Simulation summary

[r²SCAN] FeLiO₂ [C2/m, monoclinic] (remark: the magnetic order is undecided): total magnetic moment per atom = 0.0 μB/atom
[r²SCAN+U] W₄PoO₁₅ [P1̄, triclinic]: mean atomic volume = 13 Å³ per atom
[r²SCAN+rVV10] SnCd₆Se₄S₄ [P4̄2m, tetragonal]: density = 5.12 g/cm³, ΔE vs. competing phases = 15 meV per atom, cohesion energy = 2.99 eV atom⁻¹
[DD-r²SCANH with spin-orbit coupling] MoTe6O6F30 [P-1]: theoretical bandgap energy = 6.6 eV
[r²SCAN+U+rVV10] TiCu₃O₄ [P2/m, monoclinic]: density = 5.54 g/cm³, ΔE vs. competing phases = 66 meV per atom
[r²SCAN] Ti3Re23Si3 [Cm]: bulk elastic modulus = 328 GPa
[r²SCAN+rVV10] NaO₃ [Pcca, orthorhombic]: mean atomic volume = 13 Å³ per atom; vs expt.: NaO3 (Imm2): volume = 13.33 Å³/atom (diffraction)
[r²SCAN] Ir6ZnGa2Al3 [Immm], (100) surface: H₂O adsorption energy ΔE_ads in the molecular state from r2SCAN = -0.55 eV
[HSE] Ga₁₈GdB₅N₂₄ [P1, triclinic]: theoretical bandgap energy = 3.3 eV
[r²SCAN] Ni₁₁O₁₀ [P3̄m1, trigonal]: maximum magnetic moment on an individual atom = 1.57 μ_B, saturation magnetisation μ_0M_s = 0.00 T, energy gain of the FM state over the most stable alternative spin configuration = -181 meV per magnetic atom
[r²SCANh] MoNb₂Ba₂KO₉ [P3̄m1, trigonal]: total magnetic moment per atom = 0.0 μB/atom
[r²SCAN] infinite-layer NiLaO₂: maximum magnetic moment on an individual atom = 0.97 μ_B, saturation magnetisation μ_0M_s = 0.00 T, magnitude of the spin polarization at the Fermi level = 0.00 %, energy gain of the FM state over the most stable alternative spin configuration = -76 meV per magnetic atom